Calculated properties

Calculations on holes in In$_3$VO$_7$ (Cmcm) with r²SCAN + SOC yield a maximum S²σ/τ at 300 K of 21 ×10¹⁰ W/(m K² s), a maximum S²σ/τ at 600 K of 32 ×10¹⁰ W/(m K² s) and a maximum S²σ/τ at 900 K of 34 ×10¹⁰ W/(m K² s).

As measured, Bi2SnTe4 (R-3m) has a Debye temperature of 184 K (single crystal, calorimetric, T^3 term of low-temperature heat capacity). With r²SCAN+rVV10, we obtain for Bi$_2$SnTe$_4$ (R$\bar{3}$m) a maximum phonon frequency of 144 cm^-1, an average phonon frequency of 82 cm^-1, a θ$_D$ (from mean phonon frequency) of 156 K, a widest gap in the phonon density of states of 0 cm^-1, a zero-point vibrational energy of 15.2 meV/atom and a specific isochoric heat capacity c$_v$ at T = 298 K of 0.164 J/g·K.

With DFT-r2SCAN, we obtain for BaGeB$_2$Se$_6$ (P1) (remark: signs depend on the cell's orientation) a piezoelectric strain coefficient d$_{31}$ of -1.2 pC/N, a piezoelectric strain coefficient d$_{32}$ of -0.5 pC/N, a piezoelectric strain coefficient d$_{33}$ of 9.7 pC/N, a piezoelectric strain coefficient d$_{34}$ of -5.8 pC/N, a piezoelectric strain coefficient d$_{35}$ of 9.9 pC/N and a piezoelectric strain coefficient d$_{36}$ of 13.5 pC/N.

Calculations on Zr3O (R32) (at 600 K) with DFT-r2SCAN yield a median phonon mean free path for heat conduction of 21 nm, a median phonon group velocity (heat-carrying modes) of 2.8 km/s and a median heat-carrier lifetime of 8.3 ps.

In the lab, CdS (F-43m) shows a zone-centre LO phonon of 305 cm⁻¹ (zincblende, approximate). In the lab, CdS (wurtzite, P63mc) shows a Debye temperature of 219 K (0 K). With DFT-r2SCAN, we obtain for zincblende CdS (F$\bar{4}$3m) a maximum phonon frequency of 296 cm^-1, a zone-center wavenumber ν$_{LO}$ of the highest longitudinal mode of 293 cm^-1, an average phonon frequency of 173 cm^-1, a θ$_D$ (from mean phonon frequency) of 332 K, a widest gap in the phonon density of states of 81 cm^-1 and a zero-point vibrational energy of 32.1 meV/atom.

Calculations on type-I clathrate Si with DFT-r2SCAN yield a vibrational free energy at 50 K of 61 meV/atom, a vibrational free energy at 100 K of 60 meV/atom, a vibrational free energy at 200 K of 51 meV/atom, a vibrational free energy at 298 K of 35 meV/atom, a vibrational free energy at 600 K of -51 meV/atom and a vibrational free energy at 1000 K of -222 meV/atom.

Calculations on LaIrGe (I4$_1$md) with DFT-r2SCAN yield a ρ$_a$(300 K) of 87 μΩ-cm and an electrical resistivity along the c axis at 300 K of 84 μΩ-cm.

Calculations on wadeite-type K$_2$Si$_4$O$_9$ with DFT-r2SCAN yield an rms displacement of K along c at 298 K of 0.113 Å, a square root of the mean-square displacement (MSD) of K along an axis normal to c at 298 K of 0.117 Å, an rms displacement of Si along c at 298 K of 0.062 Å, a square root of the mean-square displacement (MSD) of Si along an axis normal to c at 298 K of 0.062 Å, an rms displacement of O along c at 298 K of 0.094 Å and a square root of the mean-square displacement (MSD) of O along an axis normal to c at 298 K of 0.085 Å.

Calculations on MgMo$_2$O$_5$ (Cmcm) with r²SCAN+U yield an average phonon frequency of the Mg atoms of 306 cm^-1, an average phonon frequency of the Mo atoms of 248 cm^-1 and an average phonon frequency of the O atoms of 438 cm^-1.

With DFT-r2SCAN, we obtain for CuMnSnS4 (Imma) an average phonon frequency of the Cu atoms of 121 cm^-1, an average phonon frequency of the Mn atoms of 177 cm^-1, an average phonon frequency of the Sn atoms of 133 cm^-1 and an average phonon frequency of the S atoms of 244 cm^-1.

With r²SCAN + SOC, we obtain for electrons in LaMoO5 (P21/c) a S (600 K, doping 1e+18 cm⁻³) of -730 μV K⁻¹, a S (600 K, doping 1e+19 cm⁻³) of -531 μV K⁻¹, a S (600 K, doping 1e+20 cm⁻³) of -333 μV K⁻¹ and a S (600 K, doping 1e+21 cm⁻³) of -141 μV K⁻¹.

Calculations on CaMg$_2$P$_2$ (P$\bar{3}$m1) (calculated at 600 K) with DFT-r2SCAN yield a median phonon mean free path for heat conduction of 13 nm, a median phonon group velocity (heat-carrying modes) of 3.9 km/s and a median heat-carrier lifetime of 3.1 ps.